| Crystal | System | Method | Remark | Highest zone-center phonon [cm-1] | experiment |
|---|---|---|---|---|---|
| scrutinyite (lead dioxide) | -1% strain applied along the [100] axis | GGA-PBEsol | without LO-TO splitting | 600 | unstrained PbO2 (P42/mnm): highest zone-centre phonon = 653 cm⁻¹ (Raman) |